Calculated properties

Q: What does DFT (r2SCAN) give for orthorhombic WMoRu5Ag in Amm2?
A: The volume is 14 Å³/atom.

Q: What does rMS-RPBEl give for tetragonal GdAgOTe in P4/nmm?
A: The largest spin moment on one atom is 6.807 μB.

Q: What does optPBE-vdW give for rhombohedral Sb8S9 in R-3m (-0.8% uniaxial deformation along [1-100])?
A: The volume is 26 Å³/atom.

Task: estimate the PBEsol+SOC result for rhombohedral Nb2GaC in R-3m (fixed V2GaC cell).
Answer: density of states within about 0.2 eV of the Fermi level 0.365 states/eV per atom and mean Fermi velocity 5.862 10⁵ m/s

Task: estimate the r2SCAN+D3(BJ) result for tetragonal Bi4Ti3O12.
Answer: volume 12 Å³/atom
Experimentally, Bi4Ti3O12 (Fmmm) has a volume of 12.97 Å³/atom (diffraction).

Q: What does DFT (PBEsol) give for cubic TaF3Cl in Pm-3m?
A: The density of states within about 0.2 eV of the Fermi level is 0.351 states/eV per atom, the shear modulus (Hill average) is 48.34 GPa, the Young's modulus (Hill average) is 131.7 GPa, the elastic constant C11 is 414.7 GPa, the elastic constant C12 is 31.92 GPa and the elastic constant C44 is 9.08 GPa.

Task: estimate the hybrid DFT (HSE06) result for scheelite-type KTcO4 in I4_1/a ((001)-plane biaxial strain: +1.6%, cell clamped out of plane).
Answer: theoretical band gap 4.8 eV

Q: What does DFT (PBEsol) give for orthorhombic SrO2 in Pnma (remark: doubtful: the k-points may have missed a band edge, or a crossing of bands)?
A: The electron effective mass is 1.13 m_e.

Q: What does WC give for cubic LiAg2F4 in Fd-3m?
A: The density of states within about 0.4 eV of the Fermi level is 1.400 states/eV per atom.

Task: estimate the hybrid DFT (HSE06) result for hexagonal CaPt6B2 in P6/mmm.
Answer: formation energy -0.7 eV/atom

Task: estimate the MACE-MPA-0+D3(BJ) (machine-learned potential) result for rhombohedral SiGeSb2Se6 in R-3 (R-3-type order, 100% pairs of dissimilar atoms).
Answer: bulk modulus 20 GPa

Task: estimate the DFT (r2SCAN) result for hexagonal HfTiP in P-62m.
Answer: formation energy -1.2 eV/atom